Computed values

Calculations on Sc3HfSn2N2 (No. 156) with MACE-MPA-0 (machine-learned potential) yield a formation energy of -1.25 eV per atom. With r2SCAN meta-GGA, we obtain for orthorhombic LaTaO4 (-1% uniaxial strain along [010]) (remark: without LO-TO splitting) a highest zone-center phonon of 828 cm⁻¹. Measurements on unstrained LaTaO4 (P21/c) find a highest zone-centre phonon of 832 cm⁻¹ (polycrystal, 97.5% dense, infrared reflectivity fit). With r2SCAN meta-GGA, we obtain for BaAgBi (P63/mmc) a volume of 33.5 Å³ per atom. When BaAgBi (P63/mmc) is measured, the volume is 32.39 Å³/atom (diffraction). Calculations on Ni3Sn (I4/mmm) with HSE06 hybrid DFT yield a density of states within about 0.4 eV of the Fermi level of 0.430 states/eV per atom. With r2SCAN meta-GGA, we obtain for LaSnSbO6 (P312) (remark: without LO-TO splitting) a highest zone-center phonon of 671 cm⁻¹. With DFT-LDA, we obtain for BaPbHf2O6 (No. 44) a computed band gap of 3.54 eV. Calculations on SrSiSO6 (No. 149) with r2SCAN meta-GGA yield an electron effective mass of 0.61 electron masses. With HSE06+D3(BJ), we obtain for Mo3SSe4Te (No. 8) (-3.6% biaxial strain in the (100) plane) a computed band gap of 1.31 eV. Calculations on W3V2C5 (P-6m2) with DFT (PBEsol) (remark: without LO-TO splitting) yield a highest zone-center phonon of 746 cm⁻¹. Calculations on WCu5Al4 (No. 123) with OFR2 yield a computed band gap of 0.00 eV. With MACE-MPA-0 (machine-learned potential), we obtain for Ba3SrZnAu (No. 25) an elastic Debye temperature of 112.1 K. With r2SCAN meta-GGA, we obtain for GeSi2 (No. 74) a volume of 20.9 Å³ per atom. Calculations on ZrTe2S6 (C2/m) (-2% biaxial strain in the (001) plane) with DFT-LDA yield a computed smallest direct gap of 0.893 eV. With PET-MAD-S 1.6+D3(BJ) (machine-learned potential), we obtain for SrSnF6 (No. 166) a formation energy of -3.36 eV per atom. Calculations on HgMgC4N4S4 (No. 82) with r2SCAN meta-GGA (remark: doubtful: two programs disagree under PBEsol) yield a lattice constant c of 4.430 Å. Calculations on InHfSb (No. 129) with r2SCAN meta-GGA yield a lowest optical phonon at the zone centre (negative if imaginary) of 55.92 cm⁻¹.